First-principles data

WC predicts that a nanosheet of SnMoS<sub>4</sub> has an E<sub>vac</sub> − E<sub>F</sub> of 5.79 eV.
DFT (r2SCAN) gives Mo<sub>2</sub>WZr<sub>3</sub>N<sub>6</sub> in P3m1, no. 156 (at 10 GPa) a relative change in volume ΔV/V<sub>0</sub> of -3.192 %.
r2SCAN+D3(BJ) gives AlPTe<sub>4</sub> in I222, no. 23 a mass density of 4.595 g/cm3, a mean nearest-neighbour (NN) spacing of 2.500 Å, a unit cell dimension a of 6.497 Å, a unit cell dimension b of 6.606 Å, a lattice parameter c of 9.570 Å and an average of the 2 shortest interatomic distances from the Te site of 2.550 Å.
MACE-MPA-0 (machine-learned potential) predicts that AlSn in P6<sub>3</sub>/mmc, no. 194 has a cell volume per atom of 29.0 Å³/atom.
optB88-vdW gives Ru<sub>3</sub>TaTi<sub>2</sub> in Cmmm, no. 65 (+1.5% shear strain between [001] and [100]) (remark: doubtful) an electronic DOS in a window of about ±0.4 eV centered on the Fermi energy of 0.598 states/eV per atom.
DFT (PBE) gives Na6Cl5I in Cmmm (remark: doubtful: it includes the strain energy of another functional's geometry) a formation enthalpy of -1.74 eV atom⁻¹.
DFT (PBE) predicts that HfFe<sub>2</sub>Si<sub>2</sub> in Pbcm, no. 57 (-4.5% biaxial strain in the (100) plane) has a magnetization M of 0.21 μB per atom.
DFT-LDA predicts that InB2AlN4 in P-4m2 has a cell volume per atom of 8.8 Å³/atom.
Experiment gives unstrained MgO (Fm-3m) a volume of 9.28 Å³/atom (77 K, diffraction). DFT (PBE) predicts that B1 magnesium monoxide (+2.4% biaxial strain in the (111) plane) has a cell volume per atom of 10.0 Å³/atom.
DFT (PBEsol) predicts that SrCdO2 in P4/mmm (constrained to the SrCaO2 lattice) has a mean nearest-neighbour (NN) spacing of 2.485 Å and an average of the 6 shortest interatomic distances from the Cd site of 2.487 Å.
DFT (PBE) predicts that Hf<sub>2</sub>ZrBa<sub>3</sub>O<sub>9</sub> in Cmmm, no. 65 has an average electron effective mass of 0.50 m0.
DFT (PBE) predicts that Sr2HfNbO6 in P4/mmm has a mass density of 6.516 g/cm3, a mean nearest-neighbour (NN) spacing of 2.210 Å, a unit cell dimension a of 5.805 Å, a lattice parameter c of 4.103 Å and an average of the 6 shortest interatomic distances from the Hf site of 2.068 Å.
CHGNet 0.3.0 (machine-learned potential) gives a nanosheet of Sb<sub>2</sub>Se<sub>2</sub>Te (remark: without LO-TO splitting) a highest Γ-point phonon frequency of 125 1/cm.
Stillinger-Weber (force field) predicts that a nanosheet of MoSe<sub>2</sub> (molybdenum(IV) selenide) (+0.5% uniaxial strain in its plane, at right angles to a shortest lattice vector) (remark: without LO-TO splitting) has a highest Γ-point phonon frequency of 403 1/cm.
SCAN predicts that Se3Cl2 in P21/c (+2.4% uniaxial strain along [100]) has an average electron effective mass of 1.00 m0.
PBE+U gives Na3CoB3O7 in P-1 a max. atomic spin moment m<sub>s</sub> of 2.700 Bohr magnetons.
When In0.5Al0.5N (alloy, wurtzite, P63mc) is measured, the optical gap is 2.56 eV (film, sputtered on sapphire, degenerate n-type 10^20-10^21 cm-3, Burstein-Moss shifted). HSE06@PBE gives ordered In<sub>0.5</sub>Al<sub>0.5</sub>N in Pna2<sub>1</sub>, no. 33 a calculated direct gap E<sub>g</sub>,dir of 2.729 eV.
Measurements on SrTiO3 (Pm-3m) find a volume of 11.91 Å³/atom (diffraction). DFT (PBE) gives SrTiO3 in R3m a cell volume per atom of 12.3 Å³/atom.
DFT-LDA predicts that Bi<sub>3</sub>Sb in Pm, no. 6 (+2.25% uniaxial strain along [001]) has a cell volume per atom of 33.7 Å³/atom.
r2SCAN+D3(BJ) predicts that ordered Li<sub>2</sub>Mg<sub>0.5</sub>Zn<sub>0.5</sub>Si<sub>0.5</sub>Ge<sub>0.5</sub>O<sub>4</sub> in Pm, no. 6 (at 6 GPa) has a cell volume per atom of 9.7 Å³/atom.
DFT (PBE) predicts that ordered Mg<sub>0.75</sub>Zn<sub>0.25</sub>O in P4/mmm, no. 123 (-3.6% uniaxial strain along [001]) has an average Poisson strain of 1.151 %.
DFT (PBEsol) gives PbCdCs<sub>2</sub>F<sub>6</sub> in Fm-3m, no. 225 a formation enthalpy of -2.48 eV atom⁻¹.
DFT (PBE) gives TiSnSr<sub>2</sub>O<sub>6</sub> in P4mm, no. 99 (on the lattice of Ba2SnTiO6) a mean nearest-neighbour (NN) spacing of 2.119 Å and an average of the 12 shortest interatomic distances from the Sr site of 2.932 Å.
DFT (PBE) gives WSiC<sub>2</sub> in P6<sub>3</sub>mc, no. 186 (+1.5% uniaxial strain along [11-20]) a cell volume per atom of 11.9 Å³/atom.
DFT (r2SCAN) gives hcp elemental magnesium in P6<sub>3</sub>/mmc, no. 194 (at 1.5 GPa) a bulk resistivity × MFP, c direction of 9.369 10⁻¹⁶ Ω m².
DFT (PBEsol) predicts that GeHf<sub>3</sub>O<sub>8</sub> in C2, no. 5 (+2.25% shear strain between [001] and [010]) (remark: doubtful) has a hole effective mass m<sub>h</sub>* harmonically averaged over directions of 1.903 m0.
revTPSS gives 4H-carborundum in P6<sub>3</sub>mc, no. 186 (started as P63mc) (remark: doubtful: it includes the strain energy of another functional's geometry) a relative total energy (Imm2 phase taken as zero) of -375.6 meV per atom.
Experimentally, EuTiO3 (perovskite, slightly tetragonal at low temperature, I4/mcm) has a saturation moment per atom of 1.346 μB (powder, SQUID magnetometry). DFT (PBE) gives EuTiO3 in Pm-3m a magnetization M of 1.37 μB per atom.
DFT (PBE) predicts that Ru<sub>2</sub>TaTi in P4/mmm, no. 123 has a formation enthalpy of -0.55 eV atom⁻¹.
LDA+U predicts that H<sub>4</sub>MnO<sub>2</sub>Br<sub>2</sub> in C2/m, no. 12 (+3% uniaxial strain along [010]) (remark: not the ground state) has a max. atomic spin moment m<sub>s</sub> of 4.490 Bohr magnetons.
PET-OMat-S (machine-learned potential) gives W4SSe7 in P3m1 (remark: doubtful: it includes the strain energy of another functional's geometry) a formation enthalpy of -0.55 eV atom⁻¹.
DFT (PBEsol) predicts that ZnSiO<sub>3</sub> (zinc metasilicate) in Ibam, no. 72 has a hole effective mass m<sub>h</sub>* harmonically averaged over directions of 1.581 m0.